Calculated properties

Crystal, Space group, Functional, Volume per atom [Å3/atom], lab value
monoclinic GeO3Pt, Cc, MACE-MPA-0 (machine-learned potential), 13, -
zincblende Sn0.5Ge0.5, -, PET-MAD-S 1.6 (machine-learned potential), 29, -
cubic InMo, Pm-3m, PET-MAD-S 1.6 (machine-learned potential), 18, -
triclinic ordered Hf0.5Zr0.5VS4, P1, DFT-PBEsol, 17, -
monoclinic Ni3PdPt4Si8, Pm, PET-OMat-S (machine-learned potential), 14, -
monoclinic B4CoCr3FeMo, Pm, DFT-PBE, 9, -
trigonal MoTaW, P3m1, DFT-PBE, 17, -
trigonal CNb2, P-3m1, PET-OMAD-S (machine-learned potential), 14, -
monoclinic ordered Bi2S0.5Se2.5, C2/m, DFT (LDA), 27, -
monoclinic CN4Zr5, C2/m, DFT-PBEsol, 12, -
monoclinic ordered In0.5Ga3Al1.5SbP6, C2, DFT (r2SCAN), 22, -
tetragonal ordered Al0.4Ga0.6P, I-4m2, PET-OMat-S+D3(BJ) (machine-learned potential), 20, -
tetragonal ordered Na2S0.5Se0.5, P4/mmm, DFT (r2SCAN), 24, -
Sr3ZrNb2O9, P-3m1, SevenNet-l3i5 (machine-learned potential), 14, -
rhombohedral ordered Ge0.75Si0.25, R3m, DFT-PBEsol, 22, -
CdSnSb2, R3m, DFT-PBEsol, 34, -
L12 Cu3Pt, -, DFT-PBE, 13, -
orthorhombic SSb2Se2, Pnma, PBE+D3(BJ), 26, -
face-centered tetragonal In, -, PET-OMAD-S (machine-learned potential), 26, volume 26.02 Å³/atom (diffraction)
trigonal N6Nb3Ta2V, P3, SCAN, 11, -
orthorhombic Fe2NiPt, Pmmm, EAM (force field), 12, -
tetragonal CeHfO4, P4/mmm, DFT-PBEsol, 12, -
Sb3As5O12, P1, PBE+D3(BJ), 16, -
Mg2Si, Fm-3m, DFT-PBE, 21, volume 21.22 Å³/atom (diffraction)
MnP-type MoAs, Pnma, DFT-PBE, 16, -
B6N3AsP2, P31m, PET-OMat-S (machine-learned potential), 9, -
tetragonal BaTe3, P-421m, DFT (r2SCAN), 36, -
trigonal O8Si3Ti, P3m1, DFT (r2SCAN), 19, -
trigonal ordered Sc0.5Ga0.5N, P3m1, PET-OMAD-S (machine-learned potential), 13, -
orthorhombic Al3As2Sb, Imm2, DFT-PBE, 26, -
tetragonal MgO5SiZn2, P4/nmm, SevenNet-l3i5 (machine-learned potential), 11, -
monoclinic ordered Zr0.5Ti0.5Si, P21/m, DFT-PBEsol, 16, -